Computed values

Task: estimate the rMGGAC result for 2H-WS<sub>2</sub> (space group P6<sub>3</sub>/mmc, No. 194) (+3.6% shear deformation between [1-100] and [0001]).
Answer: computed direct gap E<sub>g</sub>,dir 2.071 eV
In the lab, unstrained WS2 (P63/mmc) shows a smallest direct gap of 1.97 eV (spectroscopic ellipsometry).

Q: What does PET-OMat-S (machine-learned potential) give for MnCo<sub>4</sub>Ga<sub>3</sub> (space group Pmmm, No. 47) ((100)-plane biaxial strain: +2.4%)?
A: The mean atomic volume is 12.1 Å3/atom.

Q: What does SevenNet-0 (machine-learned potential) give for Co8TiMn3Ga4 (space group Pm-3m)?
A: The min. optical phonon freq. at Γ (imag. as negative) is 71.77 cm-1.

Q: What does optB88-vdW give for PbSn<sub>2</sub>ZnTe<sub>4</sub> (space group P4mm, No. 99) (P = 6 GPa)?
A: The DOS within ~0.2 eV of E<sub>F</sub> is 0.204 states/eV per atom.

Task: estimate the LDA result for antiperovskite Y<sub>3</sub>SnC.
Answer: DOS within ~0.2 eV of E<sub>F</sub> 0.441 states/eV per atom

Q: What does r2SCAN give for Sr<sub>2</sub>SnGeO<sub>6</sub> (space group C2/m, No. 12)?
A: The mean atomic volume is 12.2 Å3/atom.

Task: estimate the HSE06 result for NbZr<sub>2</sub>C<sub>2</sub> (space group Immm, No. 71).
Answer: computed band gap E<sub>g</sub> 0.00 eV

Q: What does PBEsol give for La<sub>2</sub>HfRh<sub>4</sub>Ge<sub>3</sub> (space group P-4m2, No. 115) ((100)-plane biaxial strain: -2%)?
A: The mean atomic volume is 18.4 Å3/atom.

Task: estimate the r2SCAN result for LaCu<sub>2</sub>Ga<sub>2</sub> (space group P4/nmm, No. 129).
Answer: E<sub>f</sub> -0.48 eV atom⁻¹

Q: What does r2SCAN give for Nb<sub>4</sub>Mn<sub>3</sub>Fe (space group Pmmm, No. 47) ((010)-plane biaxial strain: -1.6%)?
A: The DOS within ~0.2 eV of E<sub>F</sub> is 0.519 states/eV per atom, the near-E<sub>F</sub> spin polarization is 41.37 % and the maximum site-projected spin moment is 1.628 μ_B.

Q: What does r2SCAN give for Ga<sub>3</sub>In<sub>4</sub>As<sub>4</sub>Sb<sub>3</sub> (space group R3m, No. 160) (P = 8 GPa)?
A: The volume strain ε<sub>V</sub> is -10.51 %.

Q: What does optB88-vdW give for PdSe<sub>2</sub> (space group P2<sub>1</sub>/c, No. 14) ((010) in-plane biaxial strain of -3%, no out-of-plane cell relaxation)?
A: The strain energy E<sub>s</sub> is 15.48 meV atom⁻¹ and the mean in-plane stress (negative in compression) is -3.842 GPa.

Q: What does PBEsol give for SrRh2O6 (space group P-31m)?
A: The mean atomic volume is 13.4 Å3/atom.

Task: estimate the r2SCAN result for CoPtNi<sub>2</sub>Si<sub>4</sub> (space group Fmm2, No. 42) (ordering with I4mm symmetry, 100% of pairs unlike).
Answer: mean atomic volume 12.0 Å3/atom

Q: What does r2SCAN give for La<sub>6</sub>Al<sub>2</sub>NO (space group Fm-3m, No. 225)?
A: The unit cell dimension a is 10.12 Å, the density is 5.870 g/cc, the nearest-neighbor distance averaged over all atoms is 2.729 Å, the shortest O nearest-neighbour distance is 2.552 Å and the first-shell O bond distance (max.) is 2.552 Å.

Q: What does r2SCAN+rVV10 give for PbZnSSe (space group R3m, No. 160) (P = 1 GPa)?
A: The volume strain ε<sub>V</sub> is -2.338 %.

Q: What does MACE-MPA-0 (machine-learned potential) give for V<sub>4</sub>C<sub>2</sub>GaSn (space group P-6m2, No. 187)?
A: The Voigt–Reuss–Hill shear modulus is 87.80 GPa, the Hill-averaged Young's modulus is 223.4 GPa, the single-crystal elastic constant C11 is 310.0 GPa, the single-crystal elastic constant C12 is 113.1 GPa, the single-crystal elastic constant C13 is 105.8 GPa and the single-crystal elastic constant C33 is 222.6 GPa.

Task: estimate the r2SCAN result for Ag<sub>2</sub>CuS<sub>2</sub> (space group P2<sub>1</sub>/c, No. 14) (P = 16 GPa).
Answer: DOS within ~0.2 eV of E<sub>F</sub> 0.324 states/eV per atom

Task: estimate the TASK result for Hg<sub>3</sub>ZnS<sub>3</sub>Te (space group Pm, No. 6).
Answer: E<sub>onset</sub> (α = 10 μm⁻¹) 2.401 eV, R at 589 nm 22.92 %, index of refraction at 589 nm 2.781, imaginary part of the refractive index at 589 nm 0.369, index of refraction at 193 nm 2.058 and imaginary part of the refractive index at 193 nm 0.647

Task: estimate the LDA result for Ta3O8 (space group Pmma) (+0.75% uniaxial strain along [010]).
Answer: DOS within ~0.4 eV of E<sub>F</sub> 0.401 states/eV per atom

Q: What does r2SCAN give for Mg3SnSe2Te2 (space group R3m) (-1.2% biaxial strain in the (11-20) plane)?
A: The orientationally averaged effective hole mass (harmonic average) is 0.486 m0, the strain energy E<sub>s</sub> is 2.401 meV atom⁻¹ and the mean in-plane stress (negative in compression) is -1.286 GPa.

Task: estimate the SevenNet-l3i5 (machine-learned potential) result for Mn<sub>4</sub>GaTl (space group Cmmm, No. 65) (remark: doubtful: it relaxed to a cell whose proportions differ from the given one's by over 8%).
Answer: E<sub>f</sub> 0.21 eV atom⁻¹

Task: estimate the r2SCAN result for Al3B4N7 (space group R3m) (-1% uniaxial strain along [11-20]).
Answer: m<sub>e</sub>* 0.42 m0

Q: What does rVV10 give for C<sub>10</sub>H<sub>6</sub>Al<sub>2</sub>F<sub>4</sub>N<sub>4</sub> (space group C2/m, No. 12)?
A: The min. optical phonon freq. at Γ (imag. as negative) is 53.08 cm-1.